First-principles data

With PBE, we obtain for Pt<sub>3</sub>NbS<sub>6</sub>Se<sub>2</sub> (P2/m) (at 4 GPa) a computed bandgap of 0.0 eV.
Calculations on NbBr5 (I4/m) with PBE+rVV10L (remark: doubtful) yield a directional harmonic mean hole mass ⟨1/m<sub>h</sub>*⟩⁻¹ of 1.953 m_e.
With PBE, we obtain for FeAs<sub>2</sub>P<sub>2</sub> (C2/c) a magnetic moment per atom of 0.0 μB/atom.
With PBE, we obtain for Ru<sub>3</sub>NbO<sub>8</sub> (Cmmm) (at 2 GPa) a maximum distance from Ru to its first-shell neighbors of 2.026 Å and a ΔV/V<sub>0</sub> of -0.812 %.
Calculations on TaW3S4Se4 (P3m1) with PBE+D3(BJ) yield a ΔH<sub>f</sub> of -0.8 eV per atom.
Calculations on BaFCl (P4/nmm) (on the lattice of PbFCl) with GLLB-SC yield an electron band mass of 0.51 m_e.
Calculations on Pt2SSe3 (P21/m) with PBE+D3(BJ) yield an atomic volume of 19 Å^3/atom.
With PET-MAD-S 1.6 (machine-learned potential), we obtain for beta-GaAlO3 (C2/m) (+2.4% biaxial strain in the (010) plane) a strain energy of 14.97 meV atom⁻¹ and an average in-plane normal stress (+ tensile, − compressive) of 9.836 GPa.
Calculations on KNaMg2As2 (P4mm) (+3% biaxial strain in the (100) plane, other dimensions held) with TPSS yield a computed minimum direct energy gap of 0.959 eV.
Calculations on SnSi<sub>5</sub>C<sub>6</sub> (Cm) (+0.75% uniaxial strain along [001]) with PBE yield an electron band mass of 0.40 m_e.
Calculations on CuCo (P-6m2) (+1.6% biaxial strain in the (10-10) plane) with CHGNet 0.3.0 (machine-learned potential) yield an atomic volume of 12 Å^3/atom.
With PBEsol, we obtain for Sn<sub>3</sub>ZrS<sub>8</sub> (R-3m) (+3% biaxial strain in the (0001) plane) a computed minimum direct energy gap of 0.524 eV.
With PBEsol, we obtain for TaSbO<sub>5</sub> (Cmcm) a mass density of 4.992 g/cm3, an avg. NN distance r<sub>NN</sub> of 1.888 Å, a lattice constant a of 7.441 Å, a lattice parameter b of 9.217 Å and a mean Sb-site bond distance (CN = 5) of 1.893 Å.
With PBEsol, we obtain for TiSrO<sub>3</sub> (Imma) an atomic volume of 12 Å^3/atom. In the lab, TiSrO3 (Pm-3m) shows a volume of 11.91 Å³/atom (diffraction).
Calculations on defect chalcopyrite HgAl2Se4 (I-4) (-1.5% biaxial strain in the (110) plane) with PBEsol yield a unit-cell edge length c of 10.62 Å, a mass density of 5.445 g/cm3, an avg. NN distance r<sub>NN</sub> of 2.434 Å, a shortest Se–neighbor distance in the first coordination shell of 2.395 Å, a maximum distance from Se to its first-shell neighbors of 2.653 Å and an ε<sub>⊥</sub> (normal to the (110) plane) of 1.072 %. In experiments on HgAl2Se4 (spinel, Fd-3m), the density is 6.06 g/cm³ (metastable high-pressure phase, X-ray density). In experiments on unstrained HgAl2Se4 (I-4), c = 10.74 Å.
Calculations on Ga<sub>3</sub>In<sub>5</sub>Se<sub>8</sub> (P3m1) (+2.4% shear strain between [0001] and [1-100]) with r2SCAN+D3(BJ) yield an avg. NN distance r<sub>NN</sub> of 2.576 Å, a shortest Ga–neighbor distance in the first coordination shell of 2.507 Å and a maximum distance from Ga to its first-shell neighbors of 2.614 Å.
Calculations on LuBi2O4Cl (P4/mmm) (-0.5% biaxial strain in the (001) plane) with PBE yield a strain energy of 0.774 meV atom⁻¹ and an average in-plane normal stress (+ tensile, − compressive) of -1.235 GPa.
Calculations on V<sub>3</sub>FeCaO<sub>10</sub> (P-1) with PBE+U yield a largest single-site spin moment (m<sub>max</sub>) of 4.210 Bohr magnetons.
Calculations on Mo<sub>3</sub>NbO<sub>8</sub> (C2/m) with PBE (remark: doubtful: the average over energy may be far from the value at the Fermi level itself, and can even change the other way) yield a DOS within ~0.4 eV of E<sub>F</sub> of 0.423 states/eV per atom.
With PBE, we obtain for TlCl (Fm-3m) (+2.25% uniaxial strain along [001]) an atomic volume of 35 Å^3/atom. In experiments on unstrained TlCl (Pm-3m), the volume is 29.68 Å³/atom (diffraction).
With LDA, we obtain for Mo<sub>2</sub>S<sub>3</sub>Te (P3m1) (+1.5% uniaxial strain along [0001], other dimensions held) a strain energy of 0.584 meV atom⁻¹ and a uniaxial tensile stress (negative in compression) of 0.768 GPa.
With SevenNet-l3i5 (machine-learned potential), we obtain for Zn<sub>2</sub>TeSe (P-6m2) (remark: without LO-TO splitting) a highest phonon wavenumber at q = 0 (without LO–TO splitting) of 252 cm^-1.
With PBE, we obtain for LaOI (P4/nmm) (remark: doubtful: it includes the strain energy of another functional's geometry) a ΔH<sub>f</sub> of -2.8 eV per atom.
With PBE, we obtain for MnCdTe<sub>2</sub> (R3m) (remark: not the ground state) a computed bandgap of 0.4 eV. Experiment gives MnCdTe2 (alloy, F-43m) a band gap of 2.2 eV (293 K, optical absorption edge).
Calculations on InYN<sub>2</sub> (P3m1) with PET-MAD-S 1.6+D3(BJ) (machine-learned potential) yield an incompressibility of 170 GPa.
Calculations on MgCu2 (Fd-3m) with PBE yield an atomic volume of 15 Å^3/atom. Experimentally, it has a volume of 14.42 Å³/atom (diffraction).
With GW (G₀W₀@PBE), we obtain for WO<sub>3</sub> (P4/nmm) a computed minimum direct energy gap of 1.128 eV. Measurements on WO3 (P21/c) find a smallest direct gap of 3.5 eV (direct optical gap, photoelectrochemical).
Calculations on Hf<sub>3</sub>S<sub>5</sub>Se (P3m1) with r2SCAN+rVV10 yield a directional harmonic mean hole mass ⟨1/m<sub>h</sub>*⟩⁻¹ of 0.329 m_e.
Calculations on NbTiSr<sub>2</sub>O<sub>6</sub> (P4/mmm) (on the lattice of Sr2HfNbO6) with PBE yield a DOS within ~0.2 eV of E<sub>F</sub> of 0.239 states/eV per atom.
Calculations on Li<sub>3</sub>KH<sub>8</sub>N<sub>4</sub> (I-4) (on the lattice of AgLi3H8N4) with PBEsol yield an electron band mass of 0.53 m_e.
Calculations on GeSi2C3 (P63mc) with PBEsol yield an atomic volume of 11 Å^3/atom.
Calculations on Co (I4/mmm) with PBEsol+SOC yield a magnetic moment per atom of 1.7 μB/atom. In the lab, Co (hexagonal, P63/mmc) shows a saturation moment per atom of 1.71 μB (low temperature).